First-principles data

We ran GGA-PBEsol on rhombohedral Tl<sub>2</sub>O (space group R-3m) and found that its volume per atom is 22.4 Å³ per atom. Experimentally, it has a volume of 22.51 Å³/atom (diffraction).

We ran AM05 on marcasite-type RuSb<sub>2</sub> (space group Pnnm) and found that its volume per atom is 20.9 Å³ per atom. Experimentally, RuSb2 (Pnnm) has a volume of 21.05 Å³/atom (diffraction).

When monoclinic Pb<sub>3</sub>BiV<sub>3</sub>O<sub>12</sub> (space group Cc) is calculated with vdW-DF3-opt2, the volume per atom is 16.5 Å³ per atom.

When face-centered cubic Au is calculated with BLYP, the volume per atom is 19.4 Å³ per atom. Experiment gives Au (Fm-3m) a volume of 16.96 Å³/atom (diffraction).

We ran HSE06+D3 on wolframite-type MgWO<sub>4</sub> and found that its volume per atom is 10.7 Å³ per atom. Experimentally, it has a volume of 11.00 Å³/atom (diffraction).

When cubic CeRh<sub>3</sub> (space group Pm-3m) is calculated with PET-OMat (a learned potential that was trained on PBE), at its own relaxed structure and not DFT's, the volume per atom is 16.7 Å³ per atom. As measured, CeRh3 (Pm-3m) has a volume of 16.28 Å³/atom (diffraction).

We ran MACE-MPA-0 (a learned potential that was trained on PBE), at its own relaxed structure and not DFT's on tetragonal Rh<sub>2</sub>TiSn (space group I4/mmm) and found that its volume per atom is 15.7 Å³ per atom.

We ran vdW-DF3-opt2 on zinc-blende AlP (space group F-43m) and found that its volume per atom is 20.6 Å³ per atom.

When K2FeGe3Se8 (space group P21) is calculated with r2SCAN+D3 (remark: D3 may have made this false), the volume per atom is 28.3 Å³ per atom. As measured, it has a volume of 28.22 Å³/atom (153 K, diffraction).

When zircon-type ZrSiO<sub>4</sub> is calculated with revPBE, the volume per atom is 11.4 Å³ per atom. Measurements on it find a volume of 10.91 Å³/atom (diffraction).

We ran r2SCAN+D3 on EuAuSb (space group P63/mmc) and found that its volume per atom is 26.2 Å³ per atom. When it is measured, the volume is 26.70 Å³/atom (diffraction).

We ran vdW-DF3-opt2 on hexagonal Lu<sub>5</sub>Ge<sub>3</sub> (space group P6<sub>3</sub>/mcm) and found that its volume per atom is 22.5 Å³ per atom.

We ran r2SCAN+D3 on monoclinic BaAl<sub>4</sub>Se<sub>7</sub> (space group Pc) and found that its volume per atom is 26.1 Å³ per atom. In experiments on it, the volume is 25.32 Å³/atom (93 K, diffraction).

We ran revPBE+D3 on Rb3Nb2AsSe11 (space group Cc) and found that its volume per atom is 27.9 Å³ per atom. Experimentally, it has a volume of 29.12 Å³/atom (diffraction).

When K2CuGa3Se6 (space group C2/c) is calculated with r2SCAN+D4, the volume per atom is 25.9 Å³ per atom. In the lab, K2CuGa3Se6 (C2/c) shows a volume of 26.18 Å³/atom (293 K, diffraction).

When tetragonal FeGa<sub>3</sub> (space group P4<sub>2</sub>/mnm) is calculated with DFT-LDA, the volume per atom is 14.9 Å³ per atom. As measured, it has a volume of 16.12 Å³/atom (diffraction).